HSE06 run on ordered Si0.5Ge0.5 (space group Pmma), 4 + 4 superlattice finished: calculated band gap = 0.98 eV; vs experiment: Si0.5Ge0.5 (alloy, amorphous): optical gap = 1.43 eV (film, hydrogenated a-Si,Ge:H, about 50 at.% Ge, magnetron sputtered, Tauc plot)
PBE+D3 run on Ga3Al3As2Sb4 (space group Pm), 1 + 1 superlattice finished: calculated band gap = 0.00 eV
MS2 run on SnCsClIBr (space group P4/mmm), 1 + 1 superlattice finished: calculated band gap = 0.25 eV
r2SCAN run on Ga4PAsSb2 (space group Cm) finished: calculated band gap = 0.00 eV
PBEsol run on ordered Ge0.25Si0.75 (space group P3m1) finished: calculated band gap = 0.28 eV
WC run on Al2Ga2Se3S3 (space group P1), 1 + 1 superlattice finished: calculated band gap = 1.61 eV
LDA (VWN) run on ZrTiGe (space group Cmcm) finished: calculated band gap = 0.00 eV
HSE06@PBE run on ordered MgTe0.5Se0.5 (space group P4/nmm), 4 + 4 superlattice finished: calculated band gap = 1.40 eV
r2SCAN+rVV10 run on cubic perovskite HgCsF3 (space group Pm-3m) finished: calculated band gap = 1.14 eV
LDA run on molybdenum(IV) sulfide, sheet, two layers, turned 180°, S over S finished: calculated band gap = 1.49 eV
PBEsol run on Pb2NbTaS4 (space group P-3m1), 2 + 2 superlattice finished: calculated band gap = 0.00 eV
r2SCAN run on ordered BaTe0.5Se0.5 (space group P4/mmm), 1 + 1 superlattice finished: calculated band gap = 1.96 eV
HSE06@PBE run on ZrAsBr, sheet, two layers, turned 180°, As over Br finished: calculated band gap = 1.85 eV
r2SCAN+rVV10 run on InScY2N4 (space group R-3m), 1 + 1 superlattice finished: calculated band gap = 1.18 eV
PBE0@PBE run on K4Cl2IBr (space group P2/m), 3 + 3 superlattice finished: calculated band gap = 5.95 eV
PBE+D3(BJ)+SOC run on GaCBr, sheet, two layers, turned 180°, Br over Ga finished: calculated band gap = 0.00 eV
PBEsol run on GaAlIn2Sc2N6 (space group Cm), 1 + 1 superlattice finished: calculated band gap = 1.67 eV
PBE run on TiHfW2O8 (space group Pmma), 2 + 2 superlattice finished: calculated band gap = 0.00 eV
r2SCAN run on Mo2NbNi (space group Fm-3m) finished: calculated band gap = 0.00 eV
GW (G₀W₀@PBE) run on MoWSe2TeS (space group P3m1), 1 + 1 superlattice finished: calculated band gap = 0.89 eV
HSE06@PBE run on platinum(IV) oxide, sheet, two layers, parallel, O over O finished: calculated band gap = 3.05 eV
B3LYP run on zinc-blende gallium(III) arsenide finished: calculated band gap = 1.12 eV; vs experiment: band gap = 1.4 eV (300 K)
r2SCAN run on WSe2, sheet, two layers, turned 180°, Se over Se finished: calculated band gap = 1.66 eV
HSE06 run on Bi2Se3, sheet, two layers, turned 180°, Se over Se finished: calculated band gap = 1.19 eV
LDA run on InBiSeTe2, sheet, two layers, turned 180°, Te over Se finished: calculated band gap = 0.28 eV
PBE+D3(BJ) run on SnS2, sheet, two layers, turned 180°, S over S finished: calculated band gap = 1.46 eV
PBE run on Si2CSn (space group Pmn21) finished: calculated band gap = 0.34 eV
r2SCAN run on CuTaS2 (space group P6_3mc) finished: calculated band gap = 0.00 eV
PBE+D3(BJ) run on WSTe, sheet, two layers, turned 180°, S over W (remark: doubtful: the gap is so narrow that the bands may be crossed or inverted) finished: calculated band gap = 0.13 eV
r2SCAN run on tungsten sulfide selenide (space group P-3m1), 2 + 2 superlattice finished: calculated band gap = 0.84 eV; vs experiment: WSeS (P3m1): optical gap = 1.84 eV (film, 1 layer, photoluminescence band centre)
PBEsol+D3(BJ) run on InAlSb2 (space group P3m1) finished: calculated band gap = 0.28 eV
r2SCAN run on ReScCaSrO6 (space group R-3m), 2 + 2 superlattice finished: calculated band gap = 0.00 eV